Simulation summary

PdGa2 (I4/mcm) by DFT (PBEsol) → volume 16.1 Å³/atom
CuBOSe (Cc), pressure: 6 GPa by PBEsol+U → volume 12.0 Å³/atom
CsCl-type LiPd, (111) biaxial strain, ε = +2% by DFT (PBEsol) → volume 13.0 Å³/atom; vs experiment: unstrained LiPd (Pm-3m): volume = 13.19 Å³/atom (diffraction)
ZnIn2SiN4 (I-42m) by SOGGA → volume 12.6 Å³/atom